Compound	Symmetry	Case	Theory	Remark	Result	lab value
cubic Ag<sub>2</sub>O	Pn-3m, No. 224	+1.6% biaxial strain in the (110) plane, other dimensions held	PBEsol	-	lowest zone-centre optic mode frequency (negative when imaginary) 43.66 cm⁻¹	-
cubic WS<sub>3</sub>	Pm-3m, No. 221	+3% biaxial strain in the (001) plane	SevenNet-0 (machine-learned potential)	-	lowest zone-centre optic mode frequency (negative when imaginary) -235.0 cm⁻¹	-
rutile SnO2	P42/mnm	-2% uniaxial strain along [001]	LDA	-	lowest zone-centre optic mode frequency (negative when imaginary) 31.97 cm⁻¹	-
Ga2TeSe	R3m	-	PBE+D3(BJ)	-	lowest zone-centre optic mode frequency (negative when imaginary) 50.48 cm⁻¹	-
trigonal W<sub>2</sub>S<sub>3</sub>Se	P-3m1, No. 164	-	r2SCAN+rVV10	-	lowest zone-centre optic mode frequency (negative when imaginary) 16.45 cm⁻¹	-
hexagonal AlInZn<sub>2</sub>O<sub>5</sub>	P6<sub>3</sub>/mmc, No. 194	-	MACE-MPA-0 (machine-learned potential)	-	lowest zone-centre optic mode frequency (negative when imaginary) 36.03 cm⁻¹	-
CdZnSe2	P3m1	-	r2SCAN	-	lowest zone-centre optic mode frequency (negative when imaginary) 42.18 cm⁻¹	-
cubic TiNiF<sub>6</sub>	Fm-3m, No. 225	-	PET-OMat-S (machine-learned potential)	-	lowest zone-centre optic mode frequency (negative when imaginary) -37.03 cm⁻¹	-
Ga2AlPAs2	P3m1	-0.75% biaxial strain in the (11-20) plane	PBEsol	-	lowest zone-centre optic mode frequency (negative when imaginary) 54.24 cm⁻¹	-
trigonal As1 Br1 Cu2	P3m1, trigonal	-	PBEsol	-	lowest zone-centre optic mode frequency (negative when imaginary) 55.48 cm⁻¹	-
monoclinic Hg<sub>5</sub>ZnS<sub>6</sub>	Pm, No. 6	-	Stillinger-Weber (force field)	-	lowest zone-centre optic mode frequency (negative when imaginary) 43.63 cm⁻¹	-
rhombohedral NiCo<sub>3</sub>GeSi<sub>3</sub>	R3, No. 146	-	SevenNet-l3i5 (machine-learned potential)	-	lowest zone-centre optic mode frequency (negative when imaginary) 145.5 cm⁻¹	-
tetragonal Ti<sub>2</sub>SrSnO<sub>6</sub>	P4mm, No. 99	-	MACE-MPA-0 (machine-learned potential)	doubtful: it relaxed to a cell whose proportions differ from the given one's by over 8%	lowest zone-centre optic mode frequency (negative when imaginary) -56.44 cm⁻¹	-
WC-type VC	-	+2% biaxial strain in the (0001) plane	MACE-MPA-0 (machine-learned potential)	-	lowest zone-centre optic mode frequency (negative when imaginary) 439.0 cm⁻¹	-
VSSe	-	freestanding sheet	PET-OMat-S (machine-learned potential)	-	lowest zone-centre optic mode frequency (negative when imaginary) 154.8 cm⁻¹	-
rhombohedral Al<sub>2</sub>GaInO<sub>6</sub>	R3, No. 146	-	revPBE+D3(BJ)	-	lowest zone-centre optic mode frequency (negative when imaginary) 157.2 cm⁻¹	-
tetragonal In<sub>2</sub>ZnSe<sub>4</sub>	I-4, No. 82	+2.25% biaxial strain in the (001) plane	r2SCAN	-	lowest zone-centre optic mode frequency (negative when imaginary) 68.45 cm⁻¹; orientationally averaged electronic relative permittivity ε<sub>r</sub>,∞ 6.674; zero-frequency electronic refractive index (directional average) 2.583	In2ZnSe4 (I-4): electronic permittivity = 6.84 (film, nanostructure, transmittance and reflectance)
monoclinic Ge<sub>3</sub>CO<sub>8</sub>	C2, No. 5	-	PBEsol	-	lowest zone-centre optic mode frequency (negative when imaginary) 97.77 cm⁻¹	-
GaAlNP	R3m	at 10 GPa	PBEsol+D3(BJ)	-	lowest zone-centre optic mode frequency (negative when imaginary) 96.28 cm⁻¹	-
tetragonal Bi2 O6 Sc1 Ti1	I4/m, tetragonal	-	MACE-MPA-0 (machine-learned potential)	-	lowest zone-centre optic mode frequency (negative when imaginary) -102.3 cm⁻¹	-
BN	P-6m2	-1% uniaxial strain along [11-20]	GFN1-xTB (tight binding)	-	lowest zone-centre optic mode frequency (negative when imaginary) 10.68 cm⁻¹	-
hexagonal MoWS<sub>2</sub>Te<sub>2</sub>	P-6m2, No. 187	+1% uniaxial strain along [0001], other dimensions held	PBE+D3(BJ)	-	lowest zone-centre optic mode frequency (negative when imaginary) 32.78 cm⁻¹	-
GaAl4Sb5	Cm	-	MACE-MPA-0 (machine-learned potential)	-	lowest zone-centre optic mode frequency (negative when imaginary) 56.15 cm⁻¹	-
SnS<sub>2</sub>	-	freestanding sheet, +1% uniaxial strain along a shortest lattice vector	PBEsol	-	lowest zone-centre optic mode frequency (negative when imaginary) 193.4 cm⁻¹	-